[r²SCAN with HSE06 band edges] sanbornite (BaSi2O5), Va_O defect, site 8d at 0.09 0.04 0.76 (remark: further charges may be stable): trap level E_t − E_v (2+/0) = 3.36 eV, trap depth E_c − E_t (2+/0) = 3.25 eV
[r²SCAN] AgHgAsS3 (space group Cc), (010) surface, ending in S over Hg: displacement of surface sulfur atoms away from the middle of the slab = 0.03 angstrom
[PBE0] beta-Ga2O3, Be_Ga-Mg_Ga associate: trap level E_t − E_v (0/−) = 1.82 eV, trap level E_t − E_v (−/2−) = 2.00 eV
[r²SCAN] Ru(10-11) slab (space group P63/mmc, #194), terminated by half a layer of Ru over Ru and Ru: displacement of surface ruthenium atoms away from the middle of the slab = -0.19 angstrom
[HSE06] θ-Al2O3 (space group C2/m, #12), Hf_Al-Si_Al associate (remark: shallow levels aren't counted): most positive stable net charge = 2 e, lowest stable charge state = -2 e
[r²SCAN] LaMgAg(10-10) slab (space group P-62m, #189), terminated by La over Ag: surface energy per unit area = 1.04 J/m^2
[r²SCAN+rVV10] Sb (space group Cmce, #64): atomic volume = 31.9 Å^3/atom [expt.: Sb (R-3m): volume = 30.14 Å³/atom (diffraction)]
[HSE06] α-V2O5 (space group Pmmn), (001) surface, ending in O over V, from the bulk band edges: electron affinity χ = 6.37 eV [expt.: V2O5 (Pmmn): electron affinity = 6.46 eV]
[r²SCAN with HSE06 band edges] Ca(SCN)2 (space group C2/c, #15), Li_Ca defect (remark: further charges may be stable): number of unpaired electrons per defect of charge 0 = 1, number of unpaired electrons per defect of charge -1 = 0.00
[HSE06] monoclinic ZrO2, Ge_Zr-La_Zr associate: metastable trap level E_t − E_v (−/2−) = 4.47 eV, metastable trap depth E_c − E_t (−/2−) = 0.74 eV, metastable trap level E_t − E_v (2−/3−) = 3.67 eV, metastable trap depth E_c − E_t (2−/3−) = 1.53 eV
[HSE06] CsAuTe(001) slab (space group Pmma, #51), terminated by CsTe over 2 Au, from the bulk band edges: ionization energy = 3.98 eV
[r²SCAN] YCoGa5(001) slab (space group P4/mmm, #123), terminated by 2 Ga over Co: WF = 4.20 eV